When monoclinic Ga2SSe (C2/m) is calculated with HSE06@PBE, the calculated minimum direct band gap is 1.958 eV. We ran HSE06 hybrid DFT on clinopyroxene MgGeO3 (C2/c) and found that its calculated minimum direct band gap is 4.453 eV. In experiments on MgGeO3 (Pbca), the optical gap is 5.68 eV (polycrystal, 295 K, diffuse reflectance). When tetragonal CaClPSr(110) (P4/mmm) (15.2 Å film) is calculated with HSE06 hybrid DFT, the calculated minimum direct band gap is 1.384 eV. When cubic Na2S(111) (15.1 Å film) is calculated with HSE03, the calculated minimum direct band gap is 3.141 eV. We ran HSE06@PBE on orthorhombic GeO4Sn(010) (Pmn2_1) (9.3 Å film) and found that its calculated minimum direct band gap is 3.003 eV. We ran HSE06@PBE on LiNbO3-type LiO3Ta(11-20) (7.7 Å film) and found that its calculated minimum direct band gap is 4.946 eV. In the lab, bulk LiO3Ta (R3c) shows a smallest direct gap of 4.9 eV (298 K). When CuPt-type AsGa2Sb(11-20) (8.3 Å film) is calculated with DFT (PBE), the calculated minimum direct band gap is 0.851 eV. When bulk GaAs0.5Sb0.5 (alloy, F-43m) is measured, the band gap is 0.81 eV. When rock-salt AgCl(001) (13.6 Å film) is calculated with HSE06@PBE, the calculated minimum direct band gap is 3.863 eV. In experiments on bulk AgCl (Fm-3m), the smallest direct gap is 5.15 eV. We ran HSE06 hybrid DFT on a two-dimensional (2D) nanosheet of rhombohedral BiS3Sb (R3m) (2 layers) and found that its calculated minimum direct band gap is 1.072 eV. We ran r2SCAN+rVV10 on trigonal GeH (P-3m1) and found that its calculated minimum direct band gap is 1.274 eV. When Cs2SnBr2I4 (I4/mmm) is calculated with HSE06@PBE, the calculated minimum direct band gap is 1.135 eV. In the lab, Cs2SnBr2I4 (alloy, Fm-3m) shows a band gap of 1.4 eV (film, from diffuse reflectance spectra). We ran revPBE+D3(BJ) on a two-dimensional (2D) nanosheet of rhombohedral Ga2S4Zn (R-3m) (2 layers) and found that its calculated minimum direct band gap is 1.351 eV.